We ran PBE+U on tetragonal copper peroxide [P4₂/mnm] and found that its density of states within about 0.2 eV of the Fermi level is 0.930 states/eV per atom.

We ran DFT (r2SCAN) on rhombohedral YAl₃O₆ [R3] (uniaxial strain ε = +1.6% along [0001]) and found that its calculated band gap is 5.94 eV.

In the lab, LiNbO3 (trigonal, R3c) shows a band gap of 4.0 eV. When cubic perovskite LN is calculated with DFT-LDA, the calculated band gap is 1.71 eV.

When rhombohedral Zn₂InAl₃O₈ [R3̄m] (shear strain of +3.6% between the [11̄00] and [0001] directions) is calculated with MACE-MPA-0 (machine-learned potential), the energy relative to the unstrained cell is 3.139 meV/atom and the shear stress is 2.628 GPa.

When CoWO3F [P21/c] is calculated with PBE+U, the energy of formation is -2.00 eV/atom.

When tetragonal Na₃V₆N₁₁ [P4bm] is calculated with hybrid DFT (HSE06), the calculated band gap is 1.60 eV.

We ran DFT (r2SCAN) on Hf4CN3 [I4/mmm] and found that its lattice constant a is 4.537 Å, its lattice constant c is 9.112 Å, its density is 13.60 g/cm³, its mean distance to the nearest neighbour is 2.253 Å, its shortest distance from Hf to its first shell of neighbours is 2.227 Å and its longest distance from Hf to its first shell of neighbours is 2.329 Å.

When trigonal HfMoSi₂C₄ [P3m1] is calculated with DFT (PBE), the energy of formation is 0.06 eV/atom.

When orthorhombic VReIrPt [Pmm2] (-4.5% equibiaxial strain in (001)) is calculated with DFT (PBE), the volume is 13.6 Å³/atom.

When FePtGe2 [P21] is calculated with DFT (r2SCAN) (remark: doubtful: it includes the strain energy of another functional's geometry), the energy of formation is -0.07 eV/atom.

When trigonal Pb₂GeTe₃ [P3m1] is calculated with DFT-LDA (remark: doubtful: it includes the strain energy of another functional's geometry), the energy of formation is -0.24 eV/atom.

We ran HSE03 on rhombohedral Na₂TiWO₆ [R3] and found that its calculated band gap is 3.29 eV.

As measured, InAs (wurtzite, P63mc) has a band gap of 0.44 eV (nanostructure, 300 K, polarized photocurrent spectroscopy). When wurtzite indium(III) arsenide [P6₃mc] (-4.5% equibiaxial strain in (0001)) is calculated with DFT (PBEsol), the calculated band gap is 0.00 eV.

We ran PET-OMAD-S (machine-learned potential) on orthorhombic TiNb₄VN₆ [Pmm2] (under 4 GPa) and found that its volume is 9.9 Å³/atom.

When tetragonal ScCu₂ [I4/mmm] (+0.8% equibiaxial strain in (001)) is calculated with DFT (PBE), the density of states within about 0.2 eV of the Fermi level is 0.396 states/eV per atom, the mean Fermi velocity is 5.003 10⁵ m/s, the energy relative to the unstrained cell is 0.782 meV/atom and the mean in-plane stress, positive in tension is 1.140 GPa.

We ran PET-OMat-S (machine-learned potential) on Hf3Zr2C5 [C2/m] (-1.6% uniaxial strain along [001]) and found that its volume is 12.6 Å³/atom.

We ran DFT (PBE) on orthorhombic Li₂Ca₂SbAs [Pmm2] (uniaxial strain ε = +2.4% along [100]) and found that its density of states within about 0.2 eV of the Fermi level is 0.126 states/eV per atom, its energy relative to the unstrained cell is 2.373 meV/atom and its uniaxial stress, positive in tension is 1.576 GPa.

When rhombohedral AlNbCSi [R3m] is calculated with SevenNet-l3i5 (machine-learned potential) (remark: doubtful: it relaxed to a cell whose proportions differ from the given one's by over 8%), the bulk modulus is 175 GPa.

When monoclinic TaWMo₂Se₈ [Cm] (+2.25% strain along [001], no Poisson relaxation) is calculated with PBE+D3(BJ), the energy relative to the unstrained cell is 5.383 meV/atom and the uniaxial stress, positive in tension is 3.837 GPa.

When Ni4TiSiO8 [F-43m] (-0.8% uniaxial strain along [001]) is calculated with DFT (PBEsol), the volume is 9.6 Å³/atom.

We ran HSE03 on tetragonal Pb₂TiHfO₆ [P4/mmm] and found that its calculated band gap is 2.61 eV.

We ran PET-OMat-S (machine-learned potential) on tetragonal SnSi₄C₅ [I4̄m2] (remark: without LO-TO splitting) and found that its top optical phonon is 858 cm-1.

When trigonal Ge₃Si [P3̄m1] (uniaxial strain ε = +0.8% along [0001]) is calculated with GFN1-xTB (tight binding), the calculated band gap is 0.00 eV.

When monoclinic Ti₂PtPdSi₄ [Pm] (under 7.5 GPa) is calculated with DFT (r2SCAN), the longest distance from Pd to its first shell of neighbours is 2.700 Å and the change in volume is -4.493 %.

When trigonal MgCd₂P₂ [P3̄m1] (under 6 GPa) is calculated with DFT (PBEsol), the mean electron mass is 0.21 m_e.

We ran DFT-LDA on rhombohedral SrSc₂TiO₆ [R32] and found that its mean electron mass is 1.06 m_e.

When LiScF4 [R-3m] (at 7.5 GPa) is calculated with PET-OMat-S (machine-learned potential), the volume is 10.4 Å³/atom.

When orthorhombic ThAu [Cmcm] (+1% equibiaxial strain in (001)) is calculated with DFT (r2SCAN), the calculated band gap is 0.00 eV.

We ran WC on rhombohedral RuCo [R3̄m] (shear strain of +1.8% between the [112̄0] and [11̄00] directions) (remark: not the ground state) and found that its calculated band gap is 0.00 eV.

When rhombohedral HgZnSeTe [R3m] is calculated with DFT (PBEsol), the lattice constant a is 3.947 Å, the lattice constant c is 20.19 Å, the density is 8.639 g/cm³ and the mean distance to the nearest neighbour is 2.753 Å.

When tetragonal Na₂NiO₂ [I4/mmm] is calculated with AM05, the largest spin moment on one atom is 1.316 μB, the hole mass (harmonic mean over directions) is 2.471 m_e, the shear modulus (Hill average) is 8.10 GPa, the Young's modulus (Hill average) is 22.37 GPa, the Poisson's ratio (Hill average) is 0.382 and the longitudinal speed of sound in a polycrystal is 4.212 km/s.

We ran PET-OMAD-S+D3(BJ) (machine-learned potential) on CaMgCl4 [C2/m] (+2% uniaxial strain along [010]) and found that its volume is 23.5 Å³/atom.